formula & symmetry & system & measured & method & remark & result \\
\hline
TaMoS2Se2 & - & isolated sheet, +4% uniaxial strain along a shortest lattice vector, other dimensions held & - & r²SCAN+rVV10 & - & electronic density of states near the Fermi level (within about 0.2 eV) 0.409 states/eV per atom \\
MoNi8 & I4/mmm, tetragonal & - & - & EAM (force field) & without LO-TO splitting & top zone-centre optical mode 281 cm⁻¹ \\
paraelectric barium aluminum oxide & - & +2.4% biaxial strain in the (0001) plane & - & rigid-ion Morse (force field) & - & strain energy 8.508 meV/atom; average in-plane normal stress (+ tensile, − compressive) 3.695 GPa \\
Bi2TeO6 & Cmce, orthorhombic & - & - & hybrid DFT (HSE06) & - & strong-absorption onset (α = 10 μm⁻¹) 4.067 eV; reflectivity R(λ = 589 nm) 15.48 %; n(589 nm) 2.297; extinction coefficient k at 589 nm 0.000; n(193 nm) 2.684; extinction coefficient k at 193 nm 1.240 \\
Ni2CrTaO6 & R3 & - & - & PBEsol+DMFT & - & largest long-lived d-shell local moment in the paramagnetic state 2.916 μ_B; highest instantaneous on-site magnetic moment of the d electrons 3.059 μ_B \\
CuGaBr4 & I-4 & - & - & AM05 & - & elastic stiffness c33 16.64 GPa; elastic stiffness c44 8.52 GPa; Poisson's ratio (Voigt–Reuss–Hill average) 0.186; aggregate compressional wave velocity V_P 1.860 km s⁻¹; shear sound speed (polycrystalline) 1.155 km s⁻¹; Debye temperature derived from elastic moduli 120.8 K \\
zinc telluride & P6_422, hexagonal & -3.6% biaxial strain in the (11-20) plane, other dimensions held & unstrained ZnTe (sphalerite, F-43m): band gap 2.25 eV (at Γ) & M05 & - & computed minimum direct band gap 2.190 eV \\
C6H6S6 & P2_1/c, monoclinic & - & - & DFT (LDA) & - & electron effective mass m* 1.58 mₑ \\
Fe3Co3Pt2 & Fmmm, orthorhombic & -1.5% biaxial strain in the (010) plane & - & DFT (r2SCAN) & doubtful: it relaxed to a cell whose proportions differ from the given one's by over 8% & net magnetic moment μ 1.96 μB per atom \\
TiCrIr6 & P4/mmm & - & - & mTASK & - & electronic density of states near the Fermi level (within about 0.2 eV) 0.722 states/eV per atom; spin polarisation in the vicinity of the Fermi level 26.87 %; largest atomic spin magnetic moment 2.973 μ_B \\
ScSnIO6 & P312, trigonal & - & - & DFT (LDA) & - & median photon energy hν for optical transitions 5.270 eV \\
ordered CaSrSi0.5Ge0.5 & P-4m2, tetragonal & - & - & M06 & - & computed minimum direct band gap 1.715 eV \\
DyPd2Pb & Fm-3m, cubic & - & - & hybrid DFT (HSE06) & - & net magnetic moment μ 1.26 μB per atom \\
LaMnGe & Pmmn & spins parallel & LaMnGe (P4/nmm): ordered moment 2.41 μB (for Mn, 280 K, neutron powder diffraction) & hybrid DFT (HSE06) & - & electronic density of states near the Fermi level (within about 0.4 eV) 0.455 states/eV per atom; spin polarisation in the vicinity of the Fermi level -45.14 %; largest atomic spin magnetic moment 3.844 μ_B \\
TaRu2 & P6_422, hexagonal & - & - & DFT (r2SCAN) & - & formation energy from the elements -0.05 eV/atom \\
SrAuSi2 & Cmcm & - & - & hybrid DFT (HSE06) & - & electronic density of states near the Fermi level (within about 0.2 eV) 0.297 states/eV per atom \\